Crystal	Space group	System	expt.	Method	Remark	V/N [Å³/atom]
Ga8P7As	#216	-	-	vdW-DF3-opt2	-	20.7
Cs2KRbSeS	#24	-	-	PET-MAD-S 1.6+D3(BJ) (machine-learned potential)	-	42.4
AuBiS2	R-3m	-	-	WC	-	28.7
InTlBi2	#122	-	-	DFT-PBEsol	-	39.1
HfSiC2	P63mc	at 10 GPa	-	DFT-PBEsol	-	12.4
Rb2OsO2F4	#12	-	-	DFT (LDA)	-	14.8
MnP-type CoAs	-	-	volume 13.52 Å³/atom (diffraction)	optB88-vdW	-	13.7
Ba3IrO6	#12	-	-	DFT-HSE06	not the ground state	16.7
α-cristobalite GeO2	P41212	+2.25% uniaxial strain along [100]	unstrained GeO2 (P42/mnm): volume 9.26 Å³/atom (diffraction)	PET-OMAD-S (machine-learned potential)	-	15.1
PbCdSnS3	#156	-	-	DFT-HSE06	-	23.8
InAlS3	#155	-	-	DFT-PBEsol	-	19.5
BaO	#194	-	-	SevenNet-0 (machine-learned potential)	-	25.4
In3Ga2AlAs6	#21	-	-	DFT-r2SCAN	-	25.5
NaCl-type CdS	-	ε_biax = -1% in the (110) plane	unstrained CdS (F-43m): volume 24.81 Å³/atom (diffraction)	MACE-MPA-0 (machine-learned potential)	-	20.6
Nb2Pt	#129	-	-	rev-vdW-DF2	-	17.3
TiTa3Nb2N6	R32	-	-	r2SCAN+SOC	-	10.4
Ga3AlSb4	#25	-	-	DFT-PBEsol	-	28.7
ScIn2N3	Imm2	-	-	vdW-DF-C09	-	15.3
Zr3Ti3CoSe2	#189	-	-	r2SCAN+rVV10	-	17.1
Cu3Au-type HfPt3	-	ε_biax = -2.25% in the (001) plane	unstrained HfPt3 (P63/mmc): volume 15.83 Å³/atom (diffraction)	SevenNet-0 (machine-learned potential)	-	16.2
Sn3Si2	#160	-	-	DFT-PBEsol	-	28.5
Ti4Pt4In2BiSb	I-4	+1.5% uniaxial strain along [110]	-	DFT-r2SCAN	-	20.2
TiIr2Ga	#139	-	-	DFT-PBEsol	-	14.1
In3B2As5	R3m	-	-	DFT-r2SCAN	-	22.4
W2AlRh	#25	-	-	r2SCAN+SOC	-	15.0
Ba2Sc2O5	#12	-	-	DFT-PBEsol	-	16.1
LaIn2BiTe4	#10	ε_biax = +2.4% in the (001) plane	-	BEEF-vdW	-	38.7
ScAuCu	P4/mmm	-	-	DFT-r2SCAN	-	16.6
RbBrF2	#166	-	-	SevenNet-l3i5 (machine-learned potential)	doubtful: it relaxed to a cell whose proportions differ from the given one's by over 8%	27.4
NbSe	P-6m2	-	-	OFR2	-	17.6
NaLaScNbO6	R3	-	-	DFT-HSE06	-	13.6
NiAs-type TiS	-	-	volume 15.18 Å³/atom (diffraction)	DFT-HSE06	-	14.4